r2SCAN0 gives Cu1 Mg2 in Fddd a formation energy of -0.11 eV per atom. Experiment gives it a formation enthalpy of -29.41 kJ/mol (calorimetry).
BLYP gives almandine (Fe3Al2Si3O12) a Fe spin magnetic moment m_s of 3.46 μB.
revPBE+D3 gives scacchite (MnCl2) in R-3m (remark: D3 may have made this false) a Mn spin magnetic moment m_s of 4.34 μB.
HSE06+D3 predicts that copper(I) azide (CuN3) in I41/a has a calculated E_g (direct) of 2.70 eV. As measured, it has a band gap of 4.17 eV.
vdW-DF2 gives Cs2 Cu1 Nb1 Se4 in Fddd an a of 5.986 Å, a b-axis length of 15.037 Å and a c-axis length of 26.149 Å. In experiments on it, a = 5.804, b = 14.486, c = 25.418 Å (293 K, X-ray diffraction, on the paper's own axes).
BEEF-vdW predicts that B20 MnSi in P213 has an average volume per atom of 11.5 Å³ per atom. In the lab, it shows a volume of 11.82 Å³/atom (diffraction).
r2SCAN+D4 gives alpha-Bi2O2(SeO3) an a of 11.376 Å, a b-axis length of 16.286 Å and a c-axis length of 5.484 Å. In experiments on it, a = 11.425, b = 16.244, c = 5.487 Å (293 K, diffraction, on the paper's own axes).
PBE+U gives LiMnPO4 in Pnma an a of 10.609 Å, a b-axis length of 6.182 Å and a c-axis length of 4.797 Å. Experiment gives it a = 10.46, b = 6.1, c = 4.744 Å (diffraction, on the paper's own axes).